HSEsol gives a (100)-oriented orthorhombic Sc2Pt5Zn surface [No. 55] (5.6 Å thick film) a calculated E_gap of 0.00 eV.

SevenNet-l3i5 (machine-learned potential) gives In substituting for Mg in MgGa [Cmcm] (1 in 12) an energy of substitution of 0.32 eV.

PBEsol gives a neutral Zr_{Sb} center (next to 6 Sb, 3 Ti and 4 Zr) in monoclinic ordered Zr0.5Ti0.5Sb [No. 4] (32-atom simulation cell) a D(E) averaged from about 0.4 eV below to about 0.4 eV above E_F of 0.669 states/eV per atom.

r2SCAN+rVV10 gives a Lu_{Ba} center (8-fold site) in monoclinic Ba2TiO4 [No. 14] (1 in every 8 substituted) a net spin magnetic moment per cell of 1 μ_B and a largest atomic spin magnetic moment of 0.376 μ_B.

r2SCAN gives orthorhombic SrRh2B2 [No. 70] a unit cell dimension a of 6.045 angstrom, a lattice parameter b of 9.389 angstrom and a length of lattice vector c of 10.63 angstrom. Experiment gives SrRh2B2 (Fddd) a = 5.989 Å (axes reordered to a<b<c, on the paper's own axes).

PBEsol predicts that a sheet of In3GaTe3Se (remark: doubtful) has an EA of 4.39 eV.

PBEsol predicts that η-Ta2N3 has a mean atomic volume of 9.8 Å³/atom.

HSE06 predicts that a (11-20)-oriented rhombohedral Ti2Ir3Sn2 surface [No. 160] (8.8 Å thick film) has a work function φ of 4.29 eV.